Simulation summary

At the hybrid DFT (HSE06) level, MgLaPt2Zn2 (space group P-3m1) shows an enthalpy of formation of -0.88 eV/atom. At the SCAN+rVV10 level, BiMg2SrSb (space group No. 63) (remark: doubtful: the cell and its end members may not have kept one structure) shows an energy of mixing ΔE_mix (reference states: SrMg2Bi2 and SrMg2Sb2, both in space group I4/mmm) of 3.087 meV per atom. According to DFT-PBEsol, PbInNb (space group No. 63) (in the unit cell of NbInSn) (remark: without LO-TO splitting) has an ω_max(Γ) of 210 cm^-1. At the hybrid DFT (HSE06) level, NiPd2RuGe2 (space group No. 115) (under uniaxial strain of +1.5% in the [001] direction) shows a theoretical band gap Eg of 0.00 eV. According to WC, Mo2TiSi6 (space group No. 21) has a density of states within about 0.2 eV of the Fermi energy of 0.372 states/eV per atom. According to optB88-vdW, ZnAu2 (space group No. 139) has an atomic volume of 16.8 Å^3/atom. According to DFT (r2SCAN), MoTi2B6 (space group No. 191) has a crystallographic density Dx of 5.548 g/cc, a mean nearest-neighbor separation of 1.948 angstrom, a lattice parameter along the a axis of 5.268 angstrom, a c of 3.195 angstrom and a Mo-site bond length averaged over the 12 nearest neighbours of 2.382 angstrom. At the DFT-PBEsol level, SrLi4N2 (space group No. 141) shows an enthalpy of formation of -0.51 eV/atom. At the hybrid DFT (HSE06) level, CsHHfF6 (space group No. 1) shows a lowest q = 0 optical phonon frequency ν_opt (minus sign if imaginary) of 24.23 cm^-1. At the DFT (r2SCAN) level, PdCoTi4 (space group No. 65) shows a crystallographic density Dx of 6.564 g/cc, a mean nearest-neighbor separation of 2.655 angstrom, a lattice parameter along the a axis of 4.301 angstrom, a cell parameter along the b axis of 9.787 angstrom, a c of 4.290 angstrom and a Co-site bond length averaged over the 12 nearest neighbours of 2.784 angstrom. According to WC, Sr2SiO4 (space group No. 139) (in the unit cell of Ca2SiO4) has a theoretical band gap Eg of 3.98 eV. At the HISS+SOC level, GaAl3AsP3 (space group P3m1) shows a theoretical band gap Eg of 2.22 eV. According to r2SCANh, AlScO3 (space group No. 167) has a theoretical direct band gap of 5.457 eV. According to HSE06+D3(BJ), TaSe2 (space group No. 166) (biaxially strained by +3% in the (0001) plane) has an atomic volume of 21.7 Å^3/atom. Experimentally, unstrained TaSe2 (P63/mmc) has a volume of 21.58 Å³/atom (diffraction). At the WC level, LaNa2AgI6 (space group No. 146) shows an average electron effective mass of 0.95 m0. At the DFT (r2SCAN) level, Cu2MgGeTe4 (space group I-4) (remark: without LO-TO splitting) shows an ω_max(Γ) of 262 cm^-1.